Computed values

We ran SevenNet-0 (machine-learned potential) on Lu6WS12 (space group R-3) (remark: without LO-TO splitting) and found that its highest-frequency Γ mode without LO–TO splitting is 386 1/cm.
When Zn₂SiGeSe₆ (space group R3, No. 146) is calculated with DFT (LDA) (remark: without LO-TO splitting), the highest-frequency Γ mode without LO–TO splitting is 369 1/cm.
We ran PET-OMat-S (machine-learned potential) on the Sc-Ni-Ga compound Sc₂Ni₂Ga (space group Immm, No. 71) (on the lattice of Sc2Ni2Si) (remark: without LO-TO splitting) and found that its highest-frequency Γ mode without LO–TO splitting is 296 1/cm.
When Ta₄Nb₂C₃ (tantalum niobium carbide) (space group P3m1, No. 156) is calculated with DFT-PBEsol (remark: without LO-TO splitting), the highest-frequency Γ mode without LO–TO splitting is 662 1/cm.
We ran DFT-r2SCAN on LuScInF₇ (lutetium scandium indium fluoride) (space group Amm2, No. 38) (remark: without LO-TO splitting) and found that its highest-frequency Γ mode without LO–TO splitting is 531 1/cm.
We ran MACE-MPA-0+D3(BJ) (machine-learned potential) on BaOCl (space group C2/m, No. 12) (remark: without LO-TO splitting) and found that its highest-frequency Γ mode without LO–TO splitting is 802 1/cm.
We ran DFT-HSE06 on Zr2AgCd (space group P4/mmm) (remark: without LO-TO splitting) and found that its highest-frequency Γ mode without LO–TO splitting is 161 1/cm.
We ran DFT-r2SCAN on ZrTe₄ (zirconium telluride) (space group P4/mcc, No. 124) (remark: without LO-TO splitting) and found that its highest-frequency Γ mode without LO–TO splitting is 214 1/cm.
We ran DFT-PBEsol on Mg₄ZnO₅ (magnesium zinc oxide) (space group I4/m, No. 87) (remark: without LO-TO splitting) and found that its highest-frequency Γ mode without LO–TO splitting is 518 1/cm.
When CdCu₂SiSeTe₃ (space group Cm, No. 8) (-3% uniaxial strain along [100], other dimensions held) is calculated with DFT-HSE06 (remark: without LO-TO splitting), the highest-frequency Γ mode without LO–TO splitting is 399 1/cm.
When orthorhombic nickel monogermanide (space group Pnma, No. 62) (+2% uniaxial strain along [001]) is calculated with DFT-r2SCAN (remark: without LO-TO splitting), the highest-frequency Γ mode without LO–TO splitting is 277 1/cm.
We ran HSE06+D3(BJ) on H2Mg2O3 (space group P-3m1) (remark: without LO-TO splitting) and found that its highest-frequency Γ mode without LO–TO splitting is 3955 1/cm.
Experiment gives V2O5 (P21/m) a highest zone-centre phonon of 1017 cm⁻¹ (powder, Raman spectroscopy). When beta-V2O5 (space group P21/m) is calculated with rVV10 (remark: without LO-TO splitting), the highest-frequency Γ mode without LO–TO splitting is 1045 1/cm.
We ran DFT-r2SCAN on Al₂SbBi (space group I4̄2d, No. 122) (remark: without LO-TO splitting) and found that its highest-frequency Γ mode without LO–TO splitting is 332 1/cm.
We ran DFT-r2SCAN on rock-salt scandium monoselenide (space group Fm3̄m, No. 225) (+1.5% biaxial strain in the (110) plane, other dimensions held) (remark: without LO-TO splitting) and found that its highest-frequency Γ mode without LO–TO splitting is 228 1/cm.
When Fr₂CdH₄ (francium cadmium hydride) (space group I4/mmm, No. 139) is calculated with DFT-PBEsol (remark: doubtful: two programs disagree under PBEsol; without LO-TO splitting), the highest-frequency Γ mode without LO–TO splitting is 1086 1/cm.
We ran PET-OMAD-S+D3(BJ) (machine-learned potential) on RbMgAgTe₂ (rubidium magnesium silver telluride) (space group I4̄m2, No. 119) (remark: without LO-TO splitting) and found that its highest-frequency Γ mode without LO–TO splitting is 266 1/cm.
When MgSn₂S₃ (magnesium tin sulfide) (space group P3̄m1, No. 164) is calculated with PET-MAD-S 1.6 (machine-learned potential) (remark: without LO-TO splitting), the highest-frequency Γ mode without LO–TO splitting is 273 1/cm.
When the Ti-Ag compound Ti₂Ag (space group I4/mmm, No. 139) is calculated with HSE12s (remark: without LO-TO splitting), the highest-frequency Γ mode without LO–TO splitting is 315 1/cm.
When W₂TaCN₂ (space group C2, No. 5) (at 5 GPa) is calculated with PET-OMat-S (machine-learned potential) (remark: without LO-TO splitting), the highest-frequency Γ mode without LO–TO splitting is 684 1/cm.
When NbPO5 (space group P4/nmm) (+0.8% biaxial strain in the (100) plane) is calculated with DFT-r2SCAN (remark: without LO-TO splitting), the highest-frequency Γ mode without LO–TO splitting is 1168 1/cm.
We ran DFT-PBEsol on Pb2SeTe (space group P4/nmm) (remark: without LO-TO splitting) and found that its highest-frequency Γ mode without LO–TO splitting is 121 1/cm.
We ran DFT-HSE06 on CuGeSbTe (space group R3m) (remark: without LO-TO splitting) and found that its highest-frequency Γ mode without LO–TO splitting is 253 1/cm.
We ran DFT-PBEsol on AgKH₂ (silver potassium hydride) (space group R3m, No. 160) (remark: without LO-TO splitting) and found that its highest-frequency Γ mode without LO–TO splitting is 1033 1/cm.
We ran r2SCAN+D4 on AlInO2 (space group I4mm) (+2% uniaxial strain along [110]) (remark: without LO-TO splitting) and found that its highest-frequency Γ mode without LO–TO splitting is 631 1/cm.
We ran DFT-PBEsol on Cu2AuIn (space group P4/mmm) (remark: without LO-TO splitting) and found that its highest-frequency Γ mode without LO–TO splitting is 192 1/cm.
When the Pd-Al compound Pd₃Al (space group P6₃/mmc, No. 194) is calculated with DFT-HSE06 (remark: without LO-TO splitting), the highest-frequency Γ mode without LO–TO splitting is 240 1/cm.
When D019 GaFe₃ is calculated with DFT-PBEsol (remark: without LO-TO splitting), the highest-frequency Γ mode without LO–TO splitting is 310 1/cm.
When Pb₄Si₃C (space group P3m1, No. 156) is calculated with DFT (LDA) (remark: without LO-TO splitting), the highest-frequency Γ mode without LO–TO splitting is 496 1/cm.
We ran DFT-HSE06 on AuGeAs₂ (space group C2/m, No. 12) (remark: without LO-TO splitting) and found that its highest-frequency Γ mode without LO–TO splitting is 262 1/cm.
When W2IrRh (space group P4/mmm) is calculated with DFT-r2SCAN (remark: without LO-TO splitting), the highest-frequency Γ mode without LO–TO splitting is 191 1/cm.
When BaSrO4 (space group Cmmm) (+1% biaxial strain in the (100) plane, other dimensions held) is calculated with DFT-r2SCAN (remark: without LO-TO splitting), the highest-frequency Γ mode without LO–TO splitting is 918 1/cm.